First-principles data

r2SCAN gives InAlS3 in P63/mmc, #194 a CBM effective mass of 0.19 m_e.
When unstrained FeNi (alloy, Fm-3m) is measured, the ordered moment is 2.6 μB (for Fe, neutron diffuse scattering). PW91 gives L10 FeNi in P4/mmm, #123 (ε_biax = +2% in the (001) plane, all other strains zero) a DOS within ~0.2 eV of EF of 0.636 states/eV per atom, a ⟨vF⟩ of 4.630 10⁵ m/s, a spin polarization near the Fermi level of -44.92 % and a max. atomic spin moment ms of 2.660 μB.
PBEsol predicts that Y6InAlN8 in C2/m, #12 (+0.75% [100] uniaxial strain) has an a-axis length of 21.84 Å, a b-axis lattice constant of 3.377 Å, a lattice constant c of 5.835 Å, a crystal density of 6.100 g/cm3, a ⟨dNN⟩ of 2.330 Å and a minimum first-shell distance around Al of 2.199 Å.
PBEsol gives Tl in P63/mmc, #194 (remark: without LO-TO splitting) a highest-frequency Γ mode without LO–TO splitting of 90 cm^-1.
PBEsol gives PbSc2ZrO6 in I-42m, #121 a CBM effective mass of 1.51 m_e.
MACE-MPA-0 (machine-learned potential) gives BaHfTi2O7 in Imma (at 8 GPa) an average volume per atom of 12.1 A^3/atom.
PET-OMat-S (machine-learned potential) gives Ag5NiSn2 in Pmm2 (remark: without LO-TO splitting) a highest-frequency Γ mode without LO–TO splitting of 156 cm^-1.
PBEsol gives TiPtNi2Si4 in Pm, #6 (+0.75% [001] uniaxial strain) a DOS within ~0.2 eV of EF of 0.498 states/eV per atom, a strain energy Es of 0.316 meV atom⁻¹ and a uniaxial normal stress (compression negative) of 1.022 GPa.